First-principles data

When NiFeP2S6 (space group C2) is calculated with r2SCAN+rVV10, the volume is 19 Å³/atom.
When monoclinic heptasulfur monoxide (space group Cc) is calculated with r2SCAN+D4, the computed least direct gap is 2.42 eV.
We ran r2SCAN+rVV10 on tetragonal tantalum tungsten arsenide (TaW2As) (space group P4/nmm) and found that its net moment is 0.0 μB/atom.
We ran r2SCAN on CuReN2 (space group P-6m2) and found that its volume is 11 Å³/atom.
Experimentally, FeGaO3 (orthorhombic Pc2_1n, Pna21) has a saturation moment per atom of 0.09 μB (ceramic, 5 K, vibrating sample magnetometry). When rhombohedral gallium ferrite (space group R3m) is calculated with r2SCAN+U, the net moment is 0.0 μB/atom.
We ran r2SCAN on hexagonal cesium niobium chloride (CsNbCl3) (space group P63/mmc) and found that its volume is 28 Å³/atom.
Measurements on Cu2S (chalcocite, orthorhombic) find a density of 5.6 g/cm³. Measurements on Cu2S (phase not stated) find a cohesive energy of 3.55 eV per atom (heats of formation). We ran r2SCAN+rVV10 on rhombohedral copper(I) sulfide (space group R-3m) and found that its density is 6.06 g/cm³, its energy above competing phases is 102 meV/atom and its cohesive energy is 3.90 eV/atom.
Measurements on ThB6 (Pm-3m) find a formation enthalpy of -66 kcal/mol (cubic, D2_1 type, 298 K). We ran r2SCAN on cubic thorium hexaboride (space group Pm-3m) and found that its energy of formation is -0.5 eV/atom.
When monoclinic HfICl (space group C2/m) is calculated with HSE06, the computed least direct gap is 1.34 eV.
When Ni2IrSi (space group Imma) is calculated with r2SCAN, the volume is 12 Å³/atom.
When orthorhombic sodium copper palladium oxide (Na6CuPd2O6) (space group Immm) is calculated with r2SCAN, the volume is 13 Å³/atom.
When orthorhombic ordered Mg0.5Cd0.5Se0.25S0.75 (space group Pmc21) is calculated with HSE06, the computed band gap is 2.5 eV.
We ran r2SCAN+U on triclinic lithium chromium technetium oxide (Li4Cr2TcO7) (space group P1) and found that its largest atomic moment is 2.38 μB, its magnetisation is 0.29 T and its lead of parallel spins over the best other order is -89 meV per magnetic atom.
Experimentally, GeS2 (I-42d) has a volume of 22.88 Å³/atom (diffraction). We ran PBE on trigonal germanium disulfide (space group P-3m1) and found that its volume is 24 Å³/atom.
When HgPdS2 (space group C2/m) is calculated with DD-RSH-CAM with spin-orbit coupling, the computed excess of the least direct gap over the band gap by DD-RSH-CAM is 0.52 eV.
When orthorhombic titanium nickel arsenide (TiNiAs) (space group Pnma) is calculated with r2SCAN, the density is 7.38 g/cm³, the cohesive energy is 4.89 eV/atom and the states at Fermi level is 0.65 per eV per atom.
When hexagonal LuSF (space group P63/mmc) is calculated with HSE06, the computed band gap is 3.6 eV.
When hexagonal intermetallic K2AgBi (space group P63/mmc) is calculated with r2SCAN+rVV10, the density is 4.89 g/cm³, the energy above competing phases is 70 meV/atom, the cohesive energy is 2.22 eV/atom and the states at Fermi level is 0.02 per eV per atom.
When Li3In2GaSn3 (space group Imm2) is calculated with r2SCAN, the computed band gap is 0.0 eV.
In the lab, Sr2CoO3Cl (P4/nmm) shows a volume of 15.57 Å³/atom (diffraction). When orthorhombic Sr2CoO3Cl (space group Pmmn) is calculated with r2SCAN, the volume is 16 Å³/atom.
When orthorhombic intermetallic GdZn2 (space group Imma) is calculated with r2SCAN+rVV10, the shear modulus is 27 GPa and the Young's modulus is 72 GPa.
We ran r2SCAN+U on monoclinic copper nickel cobalt oxide (CuNiCo3O8) (space group Cm) and found that its computed band gap is 0.6 eV.
When AgInTeSe (space group I212121) is calculated with HSE06, the computed band gap is 0.9 eV.
When cubic lithium uranium nitride (Li3UN3) (space group Pm-3m) is calculated with PBE, the density is 5.96 g/cm³ and the cohesive energy is 4.87 eV/atom.